Calculated properties

With GGA-PBEsol, we obtain for Pd4AuAl (P-1) a volume of 14.8 Å³/atom.
With GGA-PBEsol, we obtain for N4NbTiZr2 (Pmm2, no. 25) an elastic Debye temperature of 680.4 K.
With r2SCAN+D3(BJ), we obtain for Zn2SCl2 (P-3m1) an electron effective mass of 0.37 m_e.
In the lab, unstrained Se2W (P63/mmc) shows a thermal conductivity of 2.45 W/(m K) (along c, 295 K, time-domain thermoreflectance) and a thermal conductivity of 40 W/(m K) (in the basal plane, 295 K, time-domain thermoreflectance). Calculations on 2H-Se2W ((0001)-plane biaxial strain: +3%) with r2SCAN+rVV10 yield a lowest optical phonon at the zone centre (negative if imaginary) of 21.14 cm⁻¹, a mean lattice thermal conductivity at 300 K of 33.03 W/(m K), a lattice thermal conductivity across the c axis at 300 K of 48.35 W/(m K), a lattice thermal conductivity along the c axis at 300 K of 2.400 W/(m K) and a mean lattice thermal conductivity at 300 K with a single isotope of each element of 35.13 W/(m K).
With rMGGAC, we obtain for Ga3AlN2Sb2 (P3m1) a theoretical band gap of 0.00 eV.
Calculations on CdNa2O4Ti (I-4, no. 82) with DD-r2SCANH yield a theoretical band gap of 5.92 eV.
With LDA, we obtain for MgS4Zn3 (P-43m, no. 215) a volume of 19.4 Å³/atom.
As measured, F6KOs (R-3) has a = 7.486 Å (powder XRD). With HSE, we obtain for F6KOs (R-3, no. 148) a lattice constant a of 7.660 Å, a lattice constant c of 7.631 Å, a density of 4.411 g/cm³ and a mean distance to the nearest neighbour of 2.010 Å.
Calculations on BrCl2IN2 (P-1, no. 2) with DD-RSH-CAM yield a theoretical band gap of 3.80 eV.
Calculations on Zr2HfC2N (P-3m1) with HSE yield a density of states within about 0.2 eV of the Fermi level of 0.139 states/eV per atom.
With PET-OMAD-S (machine-learned potential), we obtain for Mo5V3 (Im-3m, no. 229) a formation energy of -0.12 eV/atom.
With MACE-MPA-0 (machine-learned potential), we obtain for Pd6WZn (P4/mmm, no. 123) a shear modulus (Hill average) of 81.87 GPa, a Young's modulus (Hill average) of 213.8 GPa, an elastic constant C11 of 265.7 GPa, an elastic constant C12 of 146.6 GPa, an elastic constant C13 of 143.9 GPa and an elastic constant C33 of 249.7 GPa.
Calculations on AlCoIrZr (F-43m, no. 216) ((001)-plane biaxial strain: +2.4%, cell clamped out of plane) with WC yield a magnetic moment of 0.25 μB/atom.
With HSE, we obtain for Al7As3P2Sb2 (R3m, no. 160) ((10-10)-plane biaxial strain: -3%) a theoretical smallest direct gap of 1.015 eV, an energy relative to the unstrained cell of 20.72 meV/atom and a mean in-plane stress, positive in tension of -4.739 GPa.
With LDA, we obtain for BeCdSSe (Pmm2) a formation energy of -0.73 eV/atom.
With HSE, we obtain for K2Li2O4Th (C2/m, no. 12) a theoretical smallest direct gap of 4.450 eV, a shear modulus (Hill average) of 24.44 GPa, a Young's modulus (Hill average) of 63.34 GPa, a Poisson's ratio (Hill average) of 0.296, a longitudinal speed of sound in a polycrystal of 4.354 km/s and a transverse speed of sound in a polycrystal of 2.345 km/s.
Calculations on Be2Hg4TeSe5 (Cm) with r²SCAN yield an electron effective mass of 0.08 m_e.
With TPSSh, we obtain for Br2HK (R-3m, no. 166) a volume of 38.6 Å³/atom.
With HSE, we obtain for AgHf (P4/nmm, no. 129) a volume of 19.6 Å³/atom.
Calculations on Ag2SnF6 (P-31m) with AM05 yield a theoretical smallest direct gap of 1.366 eV.
Calculations on cubic Mn2RuSn (F-43m, no. 216) ((111)-plane biaxial strain: -0.5%) with SevenNet-l3i5 (machine-learned potential) yield a volume of 15.5 Å³/atom.
With HSE, we obtain for AuCa2Pd (Fm-3m, no. 225) a volume of 23.3 Å³/atom.
With HSE, we obtain for AgCl6RbSn (P312, no. 149) a lowest optical phonon at the zone centre (negative if imaginary) of 23.45 cm⁻¹.
With GGA-PBEsol, we obtain for Ba2C3CaN6 (C2/m, no. 12) a volume of 17.8 Å³/atom.
With rSCAN, we obtain for HfV3N4 (Pmm2) (on the lattice of HfNb3N4) a magnetic moment of 0.29 μB/atom.
With r²SCAN, we obtain for CaLaPdAu (Amm2) (on the lattice of CaLaPdCu) a density of states within about 0.2 eV of the Fermi level of 0.612 states/eV per atom, a mean Fermi velocity of 4.573 10⁵ m/s, a Drude plasma energy (mean over directions) of 4.091 eV and a resistivity times mean free path, ρλ (mean over directions) of 15.39 10⁻¹⁶ Ω m².
Calculations on BaO6RhSi (P312, no. 149) with SevenNet-l3i5 (machine-learned potential) yield a bulk modulus of 99 GPa.
Calculations on CHf2In (R-3m, no. 166) with r²SCAN yield a volume of 17.6 Å³/atom.
Calculations on HgS2Te2Zn3 (R3m, no. 160) with r²SCAN (remark: without LO-TO splitting) yield a highest zone-center phonon of 326 cm-1.
Calculations on AuPS2 (Pm, no. 6) with vdW-DF2 yield a formation energy of -0.22 eV/atom.
Calculations on AlGa5InP7 (R3m, no. 160) with r²SCAN (remark: doubtful) yield an electron effective mass of 0.35 m_e.
Calculations on Cr3Si (Pm-3n, no. 223) ((111)-plane biaxial strain: -3%) with r²SCAN yield a lowest optical phonon at the zone centre (negative if imaginary) of 225.1 cm⁻¹.